Q: What does PBEsol give for ordered Al0.25In0.25Ga0.5P0.75As0.25 (Cm)?
A: The theoretical energy gap is 1.21 eV.

Q: What does HSE06 give for Mg6SO3Se2 (P1) (external pressure of 3 GPa)?
A: The theoretical energy gap is 3.89 eV.

Q: What does SOGGA give for SnPb (R-3m) (-2% strain applied along the [1-100] axis)?
A: The theoretical energy gap is 0.00 eV.

Q: What does PBEsol+SOC give for AuTi (P4/mmm)?
A: The theoretical energy gap is 0.00 eV.

Task: estimate the LDA result for NiO (nickel oxide) (R-3m).
Answer: theoretical energy gap 0.60 eV
Experimentally, it has a band gap of 3.5 eV (4 K, optical reflectivity).

Task: estimate the HSE06 result for CuLaSi (P6_3/mmc) (-4.5% strain applied along the [11-20] axis).
Answer: theoretical energy gap 0.00 eV

Task: estimate the SOGGA result for ScRhCu4 (F-43m).
Answer: theoretical energy gap 0.00 eV

Task: estimate the HSE06 result for Sn2CGe (Fmm2).
Answer: theoretical energy gap 0.00 eV